Formula	Space group	Method	Remark	Highest optical phonon frequency at Γ [cm⁻¹]	lab value
Fe1 Nb6 Sb2	P-62m	PBEsol	without LO-TO splitting	256	-
Al1 Co1 Pt1 Ti1	F-43m	PBEsol	without LO-TO splitting	308	-
Ge6 Ni6 Zr1	P6/mmm	MACE-MPA-0 (machine-learned potential)	without LO-TO splitting	321	-
CoPtNiGa	P4/nmm	HSE06	doubtful: it relaxed to a cell whose proportions differ from the given one's by over 8%; without LO-TO splitting	247	-
As2 S1 Se2	C2/m	PET-OMAD-S+D3(BJ) (machine-learned potential)	without LO-TO splitting	295	-
La1 Y4	Cmmm	PBEsol	without LO-TO splitting	166	-
Au6 In1 Pd1	I4/mmm	PET-OMat-S (machine-learned potential)	without LO-TO splitting	141	-
B1 Cu1 Rh2 Sc1	P4/mmm	PET-OMat-S (machine-learned potential)	without LO-TO splitting	601	-
Hg1 Pb1 S1 Se1	Cm	MACE-MPA-0 (machine-learned potential)	without LO-TO splitting	235	-
Ba1 Bi1 Mg1 O6 Ta1	F-43m	BEEF-vdW	without LO-TO splitting	785	-
Hg1 Sn2 Sr1	Cmcm	PET-MAD-S 1.6 (machine-learned potential)	without LO-TO splitting	166	-
Bi1 C2 Hf4 In1	P-6m2	MACE-MPA-0 (machine-learned potential)	without LO-TO splitting	450	-
Co2AgAl	P4/mmm	HSE06	doubtful: it relaxed to a cell whose proportions differ from the given one's by over 8%; without LO-TO splitting	285	-
La1 Li1 Se2	R-3m	AM05	without LO-TO splitting	261	-
As2 Ga1 In3 N2	Pmm2	PET-MAD-S 1.6 (machine-learned potential)	without LO-TO splitting	502	-
Ga3 Rh4 Sc1	R-3m	HSE06	without LO-TO splitting	276	-
O6 Si2 Sr1 Zn1	R-3	MACE-MPA-0 (machine-learned potential)	without LO-TO splitting	720	-
Pt4 Se8 Ta1 Te2	P3m1	r²SCAN+D3(BJ)	without LO-TO splitting	233	-
LaCoZn3	Pm-3m	SevenNet-l3i5 (machine-learned potential)	without LO-TO splitting	368	-
Au1 F1 Pb1 Se1	P4/nmm	vdW-DF3-opt1	without LO-TO splitting	241	-
Rh4NiAg5	P3m1	PET-OMat-S (machine-learned potential)	without LO-TO splitting	251	-
Ag3 Zn8	C2/m	PBEsol	without LO-TO splitting	183	-
CeNi3B2	P6/mmm	PET-OMat-S (machine-learned potential)	without LO-TO splitting	500	-
C2 Cs1 Cu1	P4/mmm	SevenNet-0 (machine-learned potential)	without LO-TO splitting	1908	C2 Cs1 Cu1 (P42/mmc): highest zone-centre phonon = 1945 cm⁻¹ (powder, Raman)
C16H12N8Te2	P-1	rVV10	without LO-TO splitting	3136	-
Cu1 Ni2 Ru3	P4mm	PET-OMat-S (machine-learned potential)	without LO-TO splitting	266	-
K1 Li1 Te2 Zn1	I-4m2	r2SCAN	without LO-TO splitting	343	-
Mg5Zr4	I4/mmm	HSE06	without LO-TO splitting	243	-
Ga2 N7 Sc2 Y3	I4/mmm	PET-OMat-S+D3(BJ) (machine-learned potential)	without LO-TO splitting	733	-
C22H24Te4	P-1	rVV10	without LO-TO splitting	3113	-
SiC (silicon carbide)	P-3m1	PBEsol	without LO-TO splitting	939	SiC (3-layer polytype, F-43m): highest zone-centre phonon = 795 cm⁻¹ (Raman)
MgCdCl2	P63/mmc	optB86b-vdW	without LO-TO splitting	407	-